Computed values

Cs2AgBiCl6 double perovskite [Fm-3m], -2.25% biaxial strain in the (001) plane, other dimensions held; evGW@r²SCAN; theoretical band gap 3.79 eV [experiment: unstrained Cs2AgBiCl6 (cubic double perovskite, Fm-3m): band gap 2.77 eV (powder, optical absorption)]
C40H24S2 [P-1], at 2 GPa; HSE06+D3(BJ); theoretical band gap 1.03 eV [experiment: C40H24S2 (P-1): optical gap 1.81 eV (film, UV-vis absorption onset)]
SrW2O6 [C2/m]; HSE; theoretical band gap 2.52 eV
Hg3ZnTe4 [Pmm2]; mBJ; theoretical band gap 0.42 eV